Calculated properties

Hg3BeSe4 in I-42m, No. 121; r2SCAN meta-GGA; cell volume per atom: 26 Å3/atom
Sr3Ge2As4 in C2/c; r2SCAN meta-GGA; cell volume per atom: 28 Å3/atom [measured: Sr3Ge2As4 (P21/c): volume 27.21 Å³/atom (diffraction)]
KScSe2 in R-3m, No. 166; HSE06 hybrid DFT; cell volume per atom: 26 Å3/atom
TlTmTe2 in R-3m, No. 166; r2SCAN+rVV10; cell volume per atom: 33 Å3/atom
Dy3Al in P63/mmc; r2SCAN meta-GGA; cell volume per atom: 26 Å3/atom
Ca2AuSi2 in C2/m, No. 12; r2SCAN meta-GGA; cell volume per atom: 22 Å3/atom
RbCu2VS4 in Ama2, No. 40; r2SCAN+rVV10; cell volume per atom: 22 Å3/atom [measured: volume 22.71 Å³/atom (293 K, diffraction)]
ZnInAsTe in R3m, No. 160; HSE06 hybrid DFT; cell volume per atom: 29 Å3/atom
Tc4Al3 in I4/mmm, No. 139; r2SCAN meta-GGA; cell volume per atom: 14 Å3/atom
ordered Cd0.8Zn0.2O in R3m, No. 160; r2SCAN+rVV10; cell volume per atom: 15 Å3/atom
Ca4LuO(BO3)3 in Cm; r2SCAN meta-GGA; cell volume per atom: 12 Å3/atom
TiNbAlC in P-3m1, No. 164; r2SCAN meta-GGA; cell volume per atom: 14 Å3/atom
Zn4Sn3RuP16O48 in P1, No. 1; r2SCAN meta-GGA; cell volume per atom: 13 Å3/atom
Fe5Al2Si in I4/mmm, No. 139; r2SCAN meta-GGA; cell volume per atom: 12 Å3/atom
BiPdTe in P213, No. 198; r2SCAN meta-GGA; cell volume per atom: 25 Å3/atom
alpha-Al2O3 in R-3c, No. 167, non-spin-polarized; r2SCAN meta-GGA; cell volume per atom: 8 Å3/atom [measured: Al2O3 (R-3c): volume 8.50 Å³/atom (diffraction)]
CsSbSe2 in P-1, No. 2; r2SCAN+rVV10; cell volume per atom: 35 Å3/atom [measured: CsSbSe2 (P21/c): volume 35.65 Å³/atom (diffraction)]
Ti8Sn in Cmcm, No. 63; r2SCAN+rVV10; cell volume per atom: 18 Å3/atom
MgZnGeS4 in I-4; r2SCAN meta-GGA; cell volume per atom: 22 Å3/atom
FeV2Se5 in Cmcm; rev-vdW-DF2; cell volume per atom: 20 Å3/atom
MnZr15O32 in P1, No. 1; PBE0; cell volume per atom: 11 Å3/atom
ThCu3 in Pmmn, No. 59; r2SCAN meta-GGA; cell volume per atom: 18 Å3/atom
CsAsSe3 in P21/c; r2SCAN+rVV10; cell volume per atom: 34 Å3/atom
In3AsS2 in Pmma; r2SCAN meta-GGA; cell volume per atom: 29 Å3/atom
BaSr2CoO5 in I4/mcm, No. 140; HSE06 hybrid DFT; cell volume per atom: 15 Å3/atom
CsDySiS4 in P212121, No. 19; r2SCAN meta-GGA; cell volume per atom: 27 Å3/atom [measured: volume 26.71 Å³/atom (diffraction)]
K2SiTe5 in I4/mcm, No. 140; r2SCAN meta-GGA; cell volume per atom: 35 Å3/atom
SiTe8S7O32 in P1, No. 1; HSE06 hybrid DFT; cell volume per atom: 16 Å3/atom
Ta4Nb2W3 in I4/mmm, No. 139; r2SCAN meta-GGA; cell volume per atom: 17 Å3/atom
Sm16Zn7AlSb32 in I-42m, No. 121; r2SCAN+rVV10; cell volume per atom: 27 Å3/atom
Y6Bi17MoO36 in P1, No. 1; r2SCAN meta-GGA; cell volume per atom: 17 Å3/atom
Sr2CuGaO3S in P4/nmm, No. 129; r2SCAN meta-GGA; cell volume per atom: 15 Å3/atom